## Si (elemental silicon) (space group C2/m, #12), +4.5% isotropic strain within the (001) plane
LDA results
theoretical band-gap energy: 0.00 eV
expt.: unstrained Si (cubic, Fd-3m): band gap = 1.12 eV (298 K)

## MoCd$_{4}$ (space group Im$\bar{3}$m, #229)
PBEsol results
single-crystal elastic constant C44: 31.20 GPa
maximum atom-resolved spin moment: 1.624 Bohr magnetons
Poisson's ratio (Voigt–Reuss–Hill average): 0.326
longitudinal wave velocity of the polycrystalline aggregate: 3.388 km/s
transverse sound velocity v$_{t}$ of the polycrystalline aggregate: 1.722 km/s
elastic Debye temperature θ$_{D}$: 194.5 K

## CaYSeS (space group R3m, #160)
MACE-MPA-0 (machine-learned potential) results
formation enthalpy: -1.97 eV/atom

## AgAlSiS4 (space group I-4), +1% biaxial strain in the (001) plane
N12 results
frequency of the lowest Γ-point optical mode (negative values denote imaginary frequencies): 68.42 cm-1
mean clamped-ion dielectric constant: 4.983
orientationally averaged refractive index in the long-wavelength limit: 2.232
extraordinary minus ordinary refractive index: -0.021

## Pd$_{2}$CuSn$_{4}$ (space group R$\bar{3}$m, #166), 1 GPa
r2SCAN results
average volume per atom: 20.6 Å³/atom

## CaPb$_{2}$MoO$_{6}$ (space group C2/m, #12)
PBEsol results
bulk elastic modulus: 107 GPa

## VRh$_{3}$ (space group Pm$\bar{3}$m, #221), uniaxial strain ε = -2.4% along [001]
MS1 results
average volume per atom: 13.2 Å³/atom
expt.: unstrained VRh3 (Pm-3m): volume = 13.66 Å³/atom (diffraction)

## ordered Sn$_{0.1}$Ge$_{0.3}$Si$_{0.6}$ (space group Imm2, #44)
r2SCAN results
remark: without LO-TO splitting
top zone-centre optical mode: 482 cm-1

## Sn$_{2}$GeC$_{9}$ (space group P3m1, #156)
SevenNet-l3i5 (machine-learned potential) results
formation enthalpy: 0.90 eV/atom

## ordered W$_{0.5}$Mo$_{0.5}$ (space group Fd$\bar{3}$m, #227)
HSE06 results
remark: doubtful: it includes the strain energy of another functional's geometry
formation enthalpy: 0.01 eV/atom

## Zr$_{4}$In$_{3}$ (space group P6/mmm, #191)
WC results
formation enthalpy: -0.32 eV/atom

## ordered Ba$_{0.75}$Sr$_{0.25}$CaSn (space group Pm, #6)
WC results
remark: doubtful: it includes the strain energy of another functional's geometry
formation enthalpy: -0.72 eV/atom

## Ti$_{3}$WSSe$_{7}$ (space group Pm, #6)
r2SCAN+rVV10 results
D$_{calc}$: 5.854 g/cm^3
average nearest-neighbor distance ⟨d$_{NN}$⟩: 2.514 Å
a: 5.943 Å
lattice parameter b: 3.400 Å
c: 12.81 Å
lattice angle β of the conventional cell: 90.08 deg

## Ge5SSe3Te (space group R3m), at 3 GPa
MACE-MPA-0 (machine-learned potential) results
remark: doubtful: this method may have relaxed the cell to another structure than the given one
average volume per atom: 22.0 Å³/atom

## Hf$_{2}$PdAg$_{3}$ (space group P4mm, #99)
r2SCAN results
bulk resistivity × MFP, c direction: 69.60 10⁻¹⁶ Ω m²

## BaCo$_{2}$B$_{2}$ (space group I4/mmm, #139)
HSE06 results
density of states within about 0.2 eV of the Fermi energy: 0.218 states/eV per atom

## Ni$_{2}$AuCd (space group P4/mmm, #123), uniaxial strain ε = +1% along [100]
PBEsol results
density of states within about 0.2 eV of the Fermi energy: 0.892 states/eV per atom
average band velocity magnitude at E$_{F}$: 3.054 10⁵ m/s
strain energy E$_{s}$: 0.089 meV per atom
uniaxial tensile stress (negative in compression): 0.526 GPa

## BaLu$_{2}$Ag$_{3}$ (space group P4/mmm, #123)
r2SCAN+SOC results
average volume per atom: 25.2 Å³/atom

## TiSe$_{2}$ (titanium(IV) selenide) (space group P2$_{1}$/m, #11)
HSE06 results
remark: doubtful: it relaxed to a cell whose proportions differ from the given one's by over 8%
average volume per atom: 24.7 Å³/atom
expt.: TiSe2 (P-3m1): volume = 21.80 Å³/atom (diffraction)

## MgCd$_{6}$Se$_{5}$Te$_{2}$ (space group R3m, #160)
MACE-MPA-0 (machine-learned potential) results
average volume per atom: 31.8 Å³/atom

## Zr$_{2}$Sn (space group P6$_{3}$/mmc, #194)
WC results
average volume per atom: 21.6 Å³/atom

## Ca$_{2}$Pt$_{2}$Sn (space group Immm, #71)
PBEsol results
density of states within about 0.2 eV of the Fermi energy: 0.511 states/eV per atom
VRH shear modulus G: 37.68 GPa
E$_{Hill}$: 98.85 GPa
direction-averaged ω$_{p}$: 4.441 eV
direction-averaged resistivity scaling figure of merit (ρ$_{0λ}$): 16.94 10⁻¹⁶ Ω m²
Poisson's ratio (Voigt–Reuss–Hill average): 0.312

## TaNb3V4Al4 (space group Pmm2)
vdW-DF3-opt1 results
average volume per atom: 15.3 Å³/atom

## InGa3AsBi3 (space group R3m)
PET-OMAD-S (machine-learned potential) results
average volume per atom: 30.8 Å³/atom